First-principles data

Q: What does revTPSS give for Pt4NiGe5 (P3m1)?
A: The calculated band gap Eg is 0.0 eV.

Task: estimate the r2SCAN result for ordered PbZr0.5Ti0.5O3 (P4/mmm) (remark: doubtful).
Answer: conduction-band effective mass 0.82 mₑ

Q: What does LDA give for RuCoAl2 intermetallic (P4/mmm)?
A: The DOS within ~0.2 eV of EF is 0.577 states/eV per atom and the mean magnitude of the group velocity on the Fermi surface is 4.141 10⁵ m/s.

Task: estimate the PBE result for cubic O3SrZr (Pm-3m) (under biaxial strain of +3% in the (111) plane).
Answer: conduction-band effective mass 0.50 mₑ

Task: estimate the rev-vdW-DF2 result for SrGeCl4 (P4/nmm).
Answer: conduction-band effective mass 0.56 mₑ

Q: What does PBE give for zinc-blende AsGa?
A: The mean atomic volume is 24 Å3/atom.
Measurements on it find a volume of 22.59 Å³/atom (diffraction).

Task: estimate the LDA result for CuPt-ordered In2AsSb (R3m) (+0.8% biaxial strain in the (11-20) plane).
Answer: mean atomic volume 31 Å3/atom

Task: estimate the LDA result for Nb2Mo4IrPt (Pm) (+0.8% uniaxial strain along [010]).
Answer: mean atomic volume 15 Å3/atom

Task: estimate the PBE+U result for the europium platinum germanide EuPt4Ge12 (Im-3).
Answer: magnetic moment per atom 0.4 μB/atom

Task: estimate the r2SCAN result for ordered Cd0.75Hg0.25Se (R-3m).
Answer: ρ 7.641 g/cc, average nearest-neighbour interatomic distance 2.844 Å, a 4.031 Å, length of lattice vector c 39.56 Å and avg. NN distance at the Cd site (6 neighbors) 2.843 Å

Task: estimate the PBE result for AgBrIK (R3m).
Answer: formation energy from the elements -1.0 eV atom⁻¹

Task: estimate the GFN1-xTB (tight binding) result for fluorite-type CoSi2 (Fm-3m) (+2% biaxial strain in the (001) plane).
Answer: lowest optical-branch frequency at the BZ center (negative for an imaginary mode) 273.7 cm-1

Task: estimate the LAK result for W2TiVO8 (Cmm2).
Answer: DOS within ~0.4 eV of EF 0.348 states/eV per atom

Task: estimate the PBEsol result for MgAl3B8 (Pmmm) (+1.2% biaxial strain in the (001) plane).
Answer: calculated band gap Eg 0.0 eV

Q: What does PBEsol give for the strontium hafnium oxide SrHfO3 (Pnma)?
A: The εs is 29.
Experimentally, it has a static permittivity of 28 (single crystal).

Q: What does r2SCAN give for MgRuP2 (R3m) (remark: doubtful: the average over energy may be far from the value at the Fermi level itself, and can even change the other way)?
A: The DOS within ~0.2 eV of EF is 0.793 states/eV per atom.

Task: estimate the PBEsol result for δ-WN (P-6m2) (+1% uniaxial strain along [1-100]).
Answer: lowest optical-branch frequency at the BZ center (negative for an imaginary mode) 474.5 cm-1

Task: estimate the LDA result for a sheet of tungsten rhenium selenide WReSe4.
Answer: E_vac − EF 5.0 eV

Task: estimate the PBE result for TiV2NbO8 (Cmm2) (+3% shear strain between [001] and [100]).
Answer: average nearest-neighbour interatomic distance 1.918 Å and distance from titanium to the closest atom in its first coordination shell 1.919 Å

Q: What does PBE give for FeCoAu intermetallic (Pmm2)?
A: The calculated band gap Eg is 0.0 eV.

Q: What does CHGNet 0.3.0 (machine-learned potential) give for BN (F-43m) (-3% uniaxial strain along [111])?
A: The mean atomic volume is 6 Å3/atom.
Measurements on unstrained BN (F-43m) find a volume of 5.91 Å³/atom (diffraction).

Task: estimate the PET-OMat-S (machine-learned potential) result for Cd5S3Se2 (I-4m2).
Answer: formation energy from the elements -0.6 eV atom⁻¹

Q: What does PBE give for the scandium indium aluminum oxide ScIn2AlO6 (Cm) (uniaxial [100] strain of +0.5%) (remark: doubtful)?
A: The hole effective mass (harmonic mean over directions) is 2.880 mₑ.

Task: estimate the LDA result for ordered SnS1.75Se0.25 (Cm) (uniaxial [001] strain of -2%).
Answer: mean atomic volume 22 Å3/atom

Q: What does optB88-vdW give for W3Mo2Si10 (Fmmm) (+3.6% shear strain between [100] and [001])?
A: The DOS within ~0.4 eV of EF is 0.125 states/eV per atom.

Q: What does PBEsol give for the barium scandium tantalum oxide Ba2ScTaO6 (P4/mmm) (under biaxial strain of -1.2% in the (001) plane)?
A: The calculated minimum direct band gap is 1.255 eV.
In the lab, unstrained Ba2ScTaO6 (Fm-3m) shows a band gap of 4.66 eV (powder, diffuse reflectance).

Task: estimate the r2SCAN result for rutile TaO2 (P42/mnm).
Answer: DOS within ~0.2 eV of EF 0.356 states/eV per atom

Q: What does r2SCAN+rVV10 give for the lanthanum lutetium aluminum oxide LaLuAl2O6 (P4/mmm)?
A: The mean atomic volume is 10 Å3/atom.

Q: What does r2SCAN give for NaCu4Se3 (P4/mmm)?
A: The ρ is 5.842 g/cc, the average nearest-neighbour interatomic distance is 2.539 Å, the a is 3.880 Å and the avg. NN distance at the Na site (8 neighbors) is 3.265 Å.

Q: What does MACE-MPA-0 (machine-learned potential) give for Ni4Ag3In3 intermetallic (P2/m) (under biaxial strain of +2.25% in the (100) plane)?
A: The mean atomic volume is 18 Å3/atom.

Task: estimate the PET-OMat-S (machine-learned potential) result for ordered ZnS0.5Se0.5 (Cm) (shear strain of +3.6% between the [001] and [010] directions).
Answer: strain energy 2.458 meV/atom and τ_shear 1.010 GPa

Q: What does r2SCAN give for the cadmium zinc oxide CdZn2O3 (P3m1)?
A: The calculated band gap Eg is 0.4 eV.